| formula | space group | system | theory | remark | result | expt. |
|---|---|---|---|---|---|---|
| HgCa2I4 | R-3m | - | r2SCAN+rVV10 | - | length of lattice vector a 4.436 angstrom; c lattice constant 49.74 angstrom; density 4.633 g cm⁻³; avg. NN distance rNN 3.240 angstrom | - |
| SiO2 | C222_1 | at 2 GPa | DFT-r2SCAN | - | length of lattice vector a 4.745 angstrom; unit-cell edge length b 8.717 angstrom; c lattice constant 7.954 angstrom; density 2.426 g cm⁻³; avg. NN distance rNN 1.605 angstrom; shortest O–X distance (X in the first shell) 1.598 angstrom | SiO2 (C2221): a = 5.034, b = 8.755, c = 8.212 Å (diffraction, on the paper's own axes); SiO2 (α-tridymite, C2221) at ambient pressure: density 2.26 g/cm³ |
| InN | - | - | DFT-r2SCAN | - | length of lattice vector a 3.551 angstrom; c lattice constant 5.728 angstrom; density 6.839 g cm⁻³; avg. NN distance rNN 2.164 angstrom; average distance between In and its 4 nearest neighbours 2.166 angstrom | a = 3.54, c = 5.71 Å (wurtzite), density 6.88 g/cm³ (hexagonal, 298 K) |
| D022 Ni3V | - | -0.75% biaxial strain in the (001) plane | DFT-r2SCAN | - | length of lattice vector a 3.464 angstrom; c lattice constant 7.188 angstrom; density 8.742 g cm⁻³; avg. NN distance rNN 2.449 angstrom; shortest Ni–X distance (X in the first shell) 2.449 angstrom; distance from Ni to its farthest first-shell neighbor 2.496 angstrom | unstrained Ni3V (TiAl3 type (DO22), I4/mmm): a = 3.55 Å |
| ZnCuAgGeTe4 | I-4 | -1.5% biaxial strain in the (001) plane | DFT-r2SCAN | - | length of lattice vector a 6.038 angstrom; c lattice constant 12.51 angstrom; density 5.968 g cm⁻³; avg. NN distance rNN 2.601 angstrom; shortest Te–X distance (X in the first shell) 2.553 angstrom; distance from Te to its farthest first-shell neighbor 2.733 angstrom | - |
| BeCaBaSb2 | Cmc2_1 | - | DFT-r2SCAN | - | length of lattice vector a 4.557 angstrom; unit-cell edge length b 17.98 angstrom; c lattice constant 7.358 angstrom; density 4.737 g cm⁻³; avg. NN distance rNN 2.914 angstrom; shortest Be–X distance (X in the first shell) 2.663 angstrom | - |
| MoV2O8 | Cmm2 | +2% biaxial strain in the (001) plane | DFT-r2SCAN | - | length of lattice vector a 3.714 angstrom; unit-cell edge length b 19.53 angstrom; density 3.709 g cm⁻³; avg. NN distance rNN 1.735 angstrom; distance from V to its farthest first-shell neighbor 2.026 angstrom | MoV2O8 (Cmm2): a = 3.62, b = 19.4, c = 4.13 Å (diffraction, on the paper's own axes) |
| HgZnTe2 | Pmc21 | - | DFT-r2SCAN | - | length of lattice vector a 4.457 angstrom; unit-cell edge length b 7.755 angstrom; c lattice constant 7.368 angstrom; density 6.796 g cm⁻³; avg. NN distance rNN 2.696 angstrom | - |
| SnCuNi2 | I4/mmm | -1% biaxial strain in the (001) plane | DFT-r2SCAN | - | length of lattice vector a 3.819 angstrom; c lattice constant 7.066 angstrom; density 9.657 g cm⁻³; avg. NN distance rNN 2.601 angstrom; shortest Cu–X distance (X in the first shell) 2.601 angstrom; distance from Cu to its farthest first-shell neighbor 2.700 angstrom | - |
| CoHfGe2 | P4/nmm | +4.5% biaxial strain in the (110) plane | DFT-r2SCAN | - | length of lattice vector a 3.820 angstrom; c lattice constant 9.169 angstrom; density 9.518 g cm⁻³; avg. NN distance rNN 2.528 angstrom; shortest Ge–X distance (X in the first shell) 2.360 angstrom; distance from Ge to its farthest first-shell neighbor 2.948 angstrom | - |
| Cu4Cs4Te3Se | Cm | - | DFT-r2SCAN | - | length of lattice vector a 11.64 angstrom; unit-cell edge length b 10.50 angstrom; c lattice constant 8.575 angstrom; density 4.204 g cm⁻³; avg. NN distance rNN 2.849 angstrom; conventional-cell β 109.9 ° | - |
| ZnCdS2 | R3m | -0.8% uniaxial strain along [0001] | DFT-r2SCAN | - | length of lattice vector a 3.978 angstrom; c lattice constant 19.56 angstrom; density 4.497 g cm⁻³; avg. NN distance rNN 2.382 angstrom; shortest Zn–X distance (X in the first shell) 2.314 angstrom; distance from Zn to its farthest first-shell neighbor 2.397 angstrom | - |
| BeCN2 | I-4m2 | +3% biaxial strain in the (001) plane | DFT-r2SCAN | - | length of lattice vector a 3.060 angstrom; c lattice constant 8.495 angstrom; density 2.047 g cm⁻³; avg. NN distance rNN 1.362 angstrom; shortest N–X distance (X in the first shell) 1.225 angstrom; distance from N to its farthest first-shell neighbor 1.225 angstrom | - |
| SiCl2 | Pnma | - | HSE06+D3 | - | length of lattice vector a 6.795 angstrom; unit-cell edge length b 3.972 angstrom; c lattice constant 13.06 angstrom; density 1.865 g cm⁻³; avg. NN distance rNN 2.042 angstrom; average distance between Si and its 2 nearest neighbours 2.042 angstrom | - |
| VGe2 | P6_222 | - | DFT-r2SCAN | - | length of lattice vector a 4.778 angstrom; c lattice constant 6.563 angstrom; density 7.534 g cm⁻³; avg. NN distance rNN 2.584 angstrom; average distance between Ge and its 10 nearest neighbours 2.689 angstrom | a = 4.806, c = 6.634 Å (C40 (CrSi2 type), metastable, synthesized at high pressure, X-ray powder diffraction) |
| ScSbNi2O6 | R3 | -0.5% biaxial strain in the (11-20) plane | DFT-HSE06 | not the ground state | length of lattice vector a 5.153 angstrom; c lattice constant 13.96 angstrom; density 5.869 g cm⁻³; avg. NN distance rNN 1.999 angstrom; shortest Ni–X distance (X in the first shell) 2.032 angstrom; distance from Ni to its farthest first-shell neighbor 2.149 angstrom | unstrained ScSbNi2O6 (R3): a = 5.163, c = 14.008 Å (powder, 20 K, synchrotron X-ray diffraction) |
| orthorhombic perovskite ZrSrO3 | Pnma | - | DFT-r2SCAN | - | length of lattice vector a 5.839 angstrom; unit-cell edge length b 8.209 angstrom; c lattice constant 5.794 angstrom; density 5.425 g cm⁻³; avg. NN distance rNN 2.184 angstrom; shortest O–X distance (X in the first shell) 2.100 angstrom | a = 4.101 Å (perovskite, on the paper's own axes), density 5.48 g/cm³ |
| Rb2NaMgF6 | Fm-3m | - | DFT-r2SCAN | - | length of lattice vector a 8.457 angstrom; density 3.648 g cm⁻³; avg. NN distance rNN 2.205 angstrom | - |
| InTlThF6 | P-6 | -1.5% biaxial strain in the (0001) plane | DFT-r2SCAN | - | length of lattice vector a 6.751 angstrom; c lattice constant 3.875 angstrom; density 7.222 g cm⁻³; avg. NN distance rNN 2.427 angstrom; shortest In–X distance (X in the first shell) 2.671 angstrom; distance from In to its farthest first-shell neighbor 2.991 angstrom | - |
| RhMnHf2 | P4/mmm | - | DFT-r2SCAN | - | length of lattice vector a 3.191 angstrom; c lattice constant 6.391 angstrom; density 13.13 g cm⁻³; avg. NN distance rNN 2.744 angstrom | - |
| MoTi2C2Si | P6_3mc | - | DFT-r2SCAN | - | length of lattice vector a 3.071 angstrom; c lattice constant 17.40 angstrom; density 5.696 g cm⁻³; avg. NN distance rNN 2.200 angstrom | - |
| KAgCdS2 | P2/c | - | DFT-r2SCAN | - | length of lattice vector a 7.143 angstrom; unit-cell edge length b 5.518 angstrom; c lattice constant 6.937 angstrom; density 4.056 g cm⁻³; avg. NN distance rNN 2.575 angstrom; conventional-cell β 104.4 ° | - |
| SnInAg2Ba | I-4m2 | - | DFT-r2SCAN | doubtful: the k-mesh, or the interpolation on it, may be too coarse | length of lattice vector a 4.719 angstrom; c lattice constant 12.11 angstrom | - |
| TaHf2Se4Te2 | P3m1 | -1% uniaxial strain along [1-100] | r2SCAN+D3(BJ) | - | length of lattice vector a 3.707 angstrom; c lattice constant 19.32 angstrom; density 7.965 g cm⁻³; avg. NN distance rNN 2.680 angstrom; shortest Hf–X distance (X in the first shell) 2.631 angstrom; distance from Hf to its farthest first-shell neighbor 2.863 angstrom | - |
| Au2Be | I4/mmm | - | DFT-r2SCAN | - | length of lattice vector a 2.890 angstrom; c lattice constant 10.30 angstrom; density 15.55 g cm⁻³; avg. NN distance rNN 2.511 angstrom | - |
| KO8 | F222 | - | DFT-PBEsol | doubtful | length of lattice vector a 7.135 angstrom | - |
| Ga2SeS | P3m1 | +1.5% uniaxial strain along [1-100] | r2SCAN+D3(BJ) | - | length of lattice vector a 3.706 angstrom; c lattice constant 15.73 angstrom; density 4.488 g cm⁻³; avg. NN distance rNN 2.394 angstrom; shortest Ga–X distance (X in the first shell) 2.355 angstrom; distance from Ga to its farthest first-shell neighbor 2.443 angstrom | - |
| Ga2AuZr | P4/mmm | - | DFT-r2SCAN | - | length of lattice vector a 4.198 angstrom; c lattice constant 3.962 angstrom; density 10.17 g cm⁻³; avg. NN distance rNN 2.886 angstrom | - |
| PdPtSe4 | C2/m | +0.75% biaxial strain in the (100) plane | r2SCAN+D3(BJ) | - | length of lattice vector a 11.83 angstrom; unit-cell edge length b 3.772 angstrom; c lattice constant 6.532 angstrom; density 8.430 g cm⁻³; avg. NN distance rNN 2.518 angstrom; shortest Pt–X distance (X in the first shell) 2.514 angstrom | - |
| RbAsH | P-1 | - | DFT-HSE06 | - | length of lattice vector a 12.16 angstrom; unit-cell edge length b 5.432 angstrom; c lattice constant 4.882 angstrom; density 3.329 g cm⁻³; avg. NN distance rNN 2.010 angstrom; average distance between Rb and its 3 nearest neighbours 2.959 angstrom | - |
| AlCu2 | Cmcm | - | DFT-r2SCAN | - | length of lattice vector a 7.943 angstrom; unit-cell edge length b 4.382 angstrom; c lattice constant 4.245 angstrom; density 6.926 g cm⁻³; avg. NN distance rNN 2.527 angstrom | - |
| Zn2Cd4Se5Te | P3m1 | - | DFT-r2SCAN | - | length of lattice vector a 4.262 angstrom; c lattice constant 21.19 angstrom; density 5.494 g cm⁻³; avg. NN distance rNN 2.595 angstrom; shortest Se–X distance (X in the first shell) 2.462 angstrom; distance from Se to its farthest first-shell neighbor 2.656 angstrom | - |